Computed values

PBE gives orthorhombic zinc germanium dinitride (-0.5% biaxial strain parallel to (100)) a calculated band gap of 1.7 eV. As measured, unstrained ZnGeN2 (orthorhombic, Pna21) has a band gap of 3.3 eV.
PBEsol predicts that rhombohedral TiTaW2Mo4 (R-3m) (-1% biaxial strain parallel to (0001)) has a calculated band gap of 0.0 eV.
PBE0@PBE predicts that tetragonal Na4SSe (P4/mmm) has a calculated band gap of 3.9 eV.
PBEsol gives orthorhombic PtNi3Si4 (Cmmm) a calculated band gap of 0.0 eV.
HSE06 predicts that monoclinic In5Ga3Te8 (C2) (+1.5% [100]/[010] shear strain) has a calculated band gap of 0.6 eV.
rev-vdW-DF2 gives Sn5S4Se6 (P-3m1) a calculated band gap of 0.4 eV. In experiments on SnS0.8Se1.2 (alloy, P-3m1), the optical gap is 1.53 eV (300 K, piezoreflectance).
PBE predicts that monoclinic Mo6C5 (C2/m) (ε_biax = +1.6% in the (001) plane, all other strains zero) has a calculated band gap of 0.0 eV.
HSE06@PBE gives orthorhombic Ga4SnSiO10 (Amm2) (cell parameters taken from Al4SnSiO10) a calculated band gap of 4.8 eV.
HSE06@PBE predicts that tetragonal zinc indium telluride (I-4) (ε_biax = +1% in the (001) plane, all other strains zero) has a calculated band gap of 1.6 eV. In experiments on unstrained ZnIn2Te4 (I-4), the band gap is 1.4 eV (roughly, a direct gap, at an unstated temperature, by optical absorption).
PBE predicts that hexagonal Ta2AlN3 (P-6) has a calculated band gap of 0.0 eV.
PBEsol gives tetragonal MnFe2Al (I4/mmm) (remark: doubtful: the gap is so narrow that the bands may be crossed or inverted) a calculated band gap of 0.0 eV.
r²SCAN0 gives monoclinic In2PAs (Pm) a calculated band gap of 1.8 eV.
LDA gives rhombohedral Li2NbBiO6 (R3) a calculated band gap of 1.6 eV.
PBE gives monoclinic AgInSn (Cm) (+2% biaxial strain parallel to (010)) a calculated band gap of 0.0 eV.
PBEsol gives orthorhombic AuNi2 (Immm) a calculated band gap of 0.0 eV.
HSEsol gives hexagonal CdZnAsF (P-6m2) (at a pressure of 6 GPa) a calculated band gap of 0.0 eV.